Calculated properties

## Y2PtSi3 (space group P6/mmm, #191), substitutional nickel impurity at the platinum site (Ni(Pt)), substitution level 1/4
r2SCAN results
density of states within about 0.4 eV of the Fermi level: 0.325 states/eV per atom

## MgY2Pt3Ge4 (space group P-4m2), neutral Pt-on-Ge antisite (site 2 of 3), 30-atom cell
r2SCAN results
mean outward shift of the defect site's first shell of neighbours: 0.205 Å
largest shift of a host atom: 0.222 Å

## (110)-oriented La2Si2O7 surface (space group C2/m, #12), t_film = 11.4 Å
PBEsol results
ionization energy: 5.49 eV

## alpha-PbO2-type SnO2 (space group Pbcn, #60)
r2SCAN results
volume: 11.9 Å³/atom
experiment: SnO2 (P42/mnm): volume 11.92 Å³/atom (diffraction)

## Mg3Se2Te (space group Cm)
SevenNet-0 (machine-learned potential) results
shear modulus (Hill average): 15.67 GPa
Young's modulus (Hill average): 41.57 GPa
elastic constant C11: 65.86 GPa
elastic constant C12: 29.32 GPa
elastic constant C13: 24.95 GPa
elastic constant C33: 69.85 GPa

## Sr3Ca4 (space group I4/mmm, #139)
PBEsol results
remark: without LO-TO splitting
top optical phonon: 155 cm-1

## GeSi5 (space group P6_3mc, #186), neutral antisite silicon on the germanium sublattice (Si(Ge)), supercell size: 48 atoms
HSE06 results
calculated widest gap near the Fermi level: 0.960 eV
calculated gap between filled and empty levels: 0.960 eV

## GaAl2In3P3Sb3 (space group Pmm2, #25)
PBEsol results
volume: 26.8 Å³/atom

## Ba3SiO5 (space group I4/mcm, #140), substitutional germanium impurity at the oxygen site (Ge(O)) (next to 6 Ba), substitution level 1/20
rVV10 results
net spin moment of the cell: 2.002 μB
largest spin moment on one atom: 0.602 μB

## MnCo5Ga2 (space group I4/mmm), (100) surface, 6.0 Å film
PBEsol results
density of states within about 0.2 eV of the Fermi level: 1.001 states/eV per atom
spin polarisation near the Fermi level: -34.56 %
largest spin moment on one atom: 3.215 μB

## CoV (space group Pm-3m, #221), substitutional aluminum impurity at the cobalt site (Al(Co)), substitution level 1/16
PBEsol+DMFT results
largest lasting moment of a d shell in the paramagnet: 0.845 μB
largest instantaneous moment of a d shell: 2.008 μB

## (110)-oriented ZnO surface (space group I4/m, #87), t_film = 17.4 Å
HSE06 results
ionization energy: 6.74 eV
experiment: ZnO (P63mc): ionisation energy 7.7 eV (hole-blocking layer, quoted as HOMO level)

## WMo2S6 (space group Cm, #8), atomically thin sheet, 4-layer-thick film
rev-vdW-DF2 results
remark: doubtful
ionization energy: 5.53 eV

## Cd2SiGePAs3 (space group P1, #1)
rSCAN results
hole mass (harmonic mean over directions): 0.143 m_e
energy of mixing from Cd2Si2PAs3 and Cd2Ge2PAs3 in the C2 structure: -0.222 meV/atom

## SnHg3S4 (space group I-42m, #121)
r²SCAN+SOC results
mean electron mass: 0.31 m_e

## Sc3GaO (space group Pm-3m, #221), neutral antisite gallium on the scandium sublattice (Ga(Sc)), 40-atom supercell, referenced to the pure elements
r2SCAN results
defect formation energy: 2.09 eV

## Cd3STe2 (space group P1), I substituting for Te (site 1 of 4), 1 in 8
PBEsol+D3(BJ) results
calculated widest gap near the Fermi level: 0.241 eV
calculated gap between filled and empty levels: 0.000 eV

## BeV2O6 (space group C2, #5), neutral vanadium self-interstitial, supercell size: 36 atoms
PBEsol results
remark: doubtful: differences from other cells or methods may come from unequal k-meshes, smearings or other settings
largest spin moment on one atom: 1.177 μB

## Pb6SnSe2Te5 (space group I4mm)
BEEF-vdW results
calculated widest gap near the Fermi level: 0.617 eV
calculated gap between filled and empty levels: 0.617 eV

## In3Bi3S8 (space group R-3m)
r2SCAN results
density of states within about 0.4 eV of the Fermi level: 0.230 states/eV per atom

## SrLa2Cu6, (10-10)-oriented slab, ~13 Å slab cut parallel to {11-20} of the hexagonal parent structure, with Li occupying the outermost Cu sites
HISS results
density of states within about 0.2 eV of the Fermi level: 0.537 states/eV per atom
spin polarisation near the Fermi level: 7.96 %
largest spin moment on one atom: 0.192 μB

## Mg6CrWN8 (space group Cm)
PET-OMat-S+D3(BJ) (machine-learned potential) results
shear modulus (Hill average): 58.37 GPa
Young's modulus (Hill average): 150.8 GPa
highest zone-centre vibration of the computed cell: 920.5 cm⁻¹
energy of mixing from Mg3CrN4 and Mg3WN4 in the C2/m structure: 11.24 meV/atom
Poisson's ratio (Hill average): 0.291
longitudinal speed of sound in a polycrystal: 6.784 km/s

## BaSrZr2O6 (space group Imm2, #44)
vdW-DF-cx results
energy of mixing from SrZrO3 and BaZrO3 in the Imma structure: 10.26 meV/atom

## MgTa2Pd9 (space group P4/mmm, #123), neutral antisite tantalum on the palladium sublattice (Ta(Pd)) (site 3 of 4), supercell size: 24 atoms
PBEsol results
density of states within about 0.4 eV of the Fermi level: 0.391 states/eV per atom